Simulation summary

A (110) slab of sphalerite (ZnS) (15.1 Å film) was studied in HSE06@PBE, where its IP equals 6.86 eV. When it is measured, the ionisation energy is 7.5 eV ((110) face, photoemission).
In2Ga4AlAuSb8 (Cm) was studied in DFT (PBEsol), where its DOS near E$_{F}$ (about ±0.4 eV) equals 0.237 states/eV per atom.
Within LAK, NbTiC$_{2}$ (R$\bar{3}$m) is found to have a DOS near E$_{F}$ (about ±0.4 eV) of 0.298 states/eV per atom.
A (11$\bar{2}$0) slab of CrCuS$_{2}$ (R3m) (6.9 Å film) was studied in DFT (PBEsol), where its ⟨d$_{NN}$⟩ equals 2.227 Å, its slab thickness between the outermost nuclei equals 5.541 Å and its shortest interatomic distance equals 2.163 Å.
A neutral missing Al atom (site 4 of 4) in Al$_{4}$Ga$_{2}$PAs$_{5}$ (P3m1) (36-atom cell) was studied in DFT (PBEsol), where its average outward displacement of the defect's nearest neighbors equals -0.293 Å and its maximum displacement of a host atom from its unrelaxed position equals 0.314 Å.
Within HSE06@PBE, a neutral Te vacancy (site 2 of 4) in BiSbSeTe2 (Cm) (30-atom cell) is found to have a calculated largest gap near E$_{F}$ of 0.507 eV and a calculated energy gap between occupied and unoccupied states of 0.507 eV.
The (010) surface of orthorhombic PdS2 (Pbca) (8.4 Å film) was studied in DFT (PBEsol), where its ⟨d$_{NN}$⟩ equals 2.150 Å, its slab thickness between the outermost nuclei equals 7.130 Å and its shortest interatomic distance equals 2.047 Å.
A (100) slab of TiHfO$_{4}$ (I$\bar{4}$m2) (7.8 Å film) was studied in DFT (PBEsol), where its IP equals 6.86 eV.
The (001) surface of Cs3HF2 (Immm) (12.8 Å film) was studied in DFT (PBEsol), where its IP equals 3.16 eV.
Within PET-MAD-S 1.6 (machine-learned potential), a (10$\bar{1}$0) slab of ZrN (P6$_{3}$/mmc) (13.8 Å film) is found to have a surface formation energy of 2.27 J m-2.
CdLi$_{2}$Cl$_{4}$ (Fd$\bar{3}$m) was studied in DFT (PBEsol), where its D$_{calc}$ equals 3.018 g/cm3, its ⟨d$_{NN}$⟩ equals 2.486 Å, its cell parameter a equals 10.57 Å and its average nearest-neighbor distance around Cd (CN = 4) equals 2.462 Å.
Within DFT (PBE), a (110) slab of GeSe$_{2}$ (I$\bar{4}$2d) (10.7 Å film) is found to have a calculated energy band gap of 1.41 eV. When bulk GeSe2 (amorphous, glass) is measured, the optical gap is 2.24 eV (approximate).
Within HSEsol, a two-dimensional (2D) nanosheet of Sb$_{2}$S$_{3}$ (R$\bar{3}$m) (3 layers) is found to have an IP of 5.97 eV.
Within PW91, neutral interstitial Si in Al$_{8}$C$_{3}$Si$_{3}$ (P1) (28-atom cell, from the pure elements) (remark: doubtful: it includes the strain energy of another functional's geometry) is found to have a formation enthalpy of 0.93 eV.
Within DFT-LDA, FeSi-type RuSi (P2$_{1}$3) is found to have a calculated largest gap near E$_{F}$ of 0.228 eV and a calculated energy gap between occupied and unoccupied states of 0.228 eV. As measured, it has a band gap of 0.26 eV (electrical transport).
Within DFT (r2SCAN), a neutral N interstitial in TiCuAl4 (I-4m2) (24-atom cell, from the pure elements) (remark: doubtful: it includes the strain energy of another functional's geometry) is found to have a formation enthalpy of -0.45 eV.